Computed values

We ran DFT (r2SCAN) on CoNi₂Sn₄ intermetallic [C2/m, no. 12] and found that its volume is 17.6 Å³/atom.

We ran r²SCAN+rVV10 on the rubidium silver chromium selenide Rb₂AgCrSe₄ [Fddd, no. 70] and found that its volume is 29.8 Å³/atom.

When Nb₆Mo₅Zn intermetallic [Immm, no. 71] is calculated with DFT (r2SCAN), the volume is 16.6 Å³/atom.

We ran DFT (r2SCAN) on the lanthanum magnesium nitride La₃MgN₃ [P4/mmm, no. 123] and found that its volume is 19.3 Å³/atom.

We ran r²SCAN+rVV10 on the lanthanum yttrium scandium arsenide LaY₂ScAs₄ [P2/m, no. 10] and found that its volume is 24.8 Å³/atom.

We ran DFT (r2SCAN) on the lanthanum nickel silicide La₂NiSi [Amm2, no. 38] and found that its volume is 24.2 Å³/atom.

When the strontium platinum oxide SrPt₂O₄ [I4₁/a, no. 88] is calculated with DFT (r2SCAN), the volume is 13.4 Å³/atom.

When the scandium gallium oxide Sc₃GaO [C2/m, no. 12] is calculated with DFT (r2SCAN), the volume is 17.9 Å³/atom.

When La2Pt4SnSb3 [P-4m2] is calculated with DFT (r2SCAN), the volume is 22.9 Å³/atom.

We ran DFT (r2SCAN) on HfTi₂Ir₃ intermetallic [P4/mmm, no. 123] and found that its volume is 15.6 Å³/atom.

When La₃CoIn₃Sn₂ intermetallic [P6̄2m, no. 189] is calculated with DFT (r2SCAN), the volume is 26.7 Å³/atom.

We ran DFT (r2SCAN) on Rb₂ReO₂F₄ [Cmc2₁, no. 36] and found that its volume is 16.8 Å³/atom.

When Ti4Nb3 [P21/m] is calculated with DFT (r2SCAN), the volume is 17.6 Å³/atom.

When SrMg₂Pt₂ intermetallic [I4/mmm, no. 139] is calculated with DFT (r2SCAN), the volume is 21.6 Å³/atom.

We ran DFT (r2SCAN) on the copper gallium sulfide CuGa₂S₄ [P4̄2m, no. 111] and found that its volume is 20.3 Å³/atom.

When LaYSc intermetallic [P4/nmm, no. 129] is calculated with DFT (r2SCAN), the volume is 32.4 Å³/atom.

When Pb₄MnSb₃O₁₃ [Cm, no. 8] is calculated with r²SCAN+U, the volume is 13.8 Å³/atom.

When the manganese zirconium niobium oxide Mn₂ZrNbO₈ [Cmmm, no. 65] is calculated with r²SCAN+U, the volume is 11.1 Å³/atom.

We ran DFT (r2SCAN) on Ta₅Mn₄Pd intermetallic [P4/mmm, no. 123] and found that its volume is 14.6 Å³/atom.

We ran DFT (r2SCAN) on SrPt₃In₆ intermetallic [P2₁/m, no. 11] and found that its volume is 23.4 Å³/atom.

When Cs2GeF6 [Fm-3m] is calculated with DFT (r2SCAN), the volume is 20.1 Å³/atom. Experiment gives it a volume of 20.18 Å³/atom (diffraction).

We ran DFT (r2SCAN) on Cs2TeF6 [P63mc] and found that its volume is 21.4 Å³/atom.

We ran DFT (r2SCAN) on the yttrium manganese antimonide YMnSb₃ [Pbcm, no. 57] and found that its volume is 24.4 Å³/atom.

We ran DFT (r2SCAN) on Ti₃Mo₂ intermetallic [I4/mmm, no. 139] and found that its volume is 16.2 Å³/atom.